DFT results

Hf3ZrSe8 in C2/m, sheet, 2 layers by PET-OMAD-S+D3(BJ) (machine-learned potential) => cleavage energy 0.77 J/m^2
IrCuAl4 in I422, No. 97, neutral Ir-on-Cu antisite, 24-atom cell, from the pure elements by PET-OMat-S (machine-learned potential) => E_form -0.88 eV
Nb2WCo9 in R3m, No. 160 by PBEsol => theoretical band gap 0.00 eV
LiNb2O5 in Pmmn, No. 59, (010) face, 12.1 Å film by PBE => theoretical band gap 0.00 eV
rhombohedral AgBiSe2 in R-3m, Sb substituting for Se, 7.14% Sb by PBEsol => a-axis lattice constant 4.146 Å, c 19.27 Å, average distance from the dopant site to its 6 nearest neighbors 2.932 Å, relative variation of the volume per atom 0.593 %
SnGeS2 in Cm, (010) surface, 5.9 Å film by vdW-DF2 => theoretical lowest direct bandgap 1.092 eV
LaSi2NbO8 in I-4m2 by LDA => bulk modulus B 201 GPa
Hf3Ti2N5 in C2/m, P substituting for N (site 1 of 3), 1 in 15 by PBE (remark: doubtful) => substitutional energy 2.93 eV
W2MoN3 in Amm2, No. 38 by LAK => average DOS within approximately ±0.4 eV of the Fermi level 0.528 states/eV per atom
orthorhombic SrSnO3 in Pnma, No. 62, (100) face, 11.6 Å film by PBE => theoretical band gap 1.29 eV; vs experiment: bulk SrSnO3 (Pnma): band gap 4.1 eV
SrAu2 in P6/mmm, (11-20) surface, 4.8 Å film by PBE => average nearest-neighbour interatomic distance 3.012 Å, extent of the slab's atomic coordinates along the surface normal 2.820 Å, minimum atomic pair distance r_min 2.923 Å
NbMo5 in Cmmm, (010) surface, 6.7 Å film by PBEsol => average DOS within approximately ±0.2 eV of the Fermi level 0.961 states/eV per atom
ZrO2, (101)-oriented slab, about 15 Å thick by PBEsol => E_vac − E_VBM 6.82 eV
GaAlO3 in R32, neutral Ga vacancy, 40-atom cell by r²SCAN => net spin magnetic moment per cell 3 μB, maximum site-projected spin moment 0.538 μB
rock-salt BaO in Fm-3m, neutral Ba vacancy, 32-atom cell by revPBE => theoretical maximum bandgap in the neighbourhood of the Fermi energy 2.522 eV, theoretical ε(lowest unoccupied) − ε(highest occupied) 0.000 eV; vs experiment: undoped BaO (NaCl structure, Fm-3m): band gap 3.98 eV (2 K, direct, at X)
BaSi2, (11-20)-oriented slab, about 10 Å thick, with La for the outermost Ba by LDA => average DOS within approximately ±0.2 eV of the Fermi level 0.457 states/eV per atom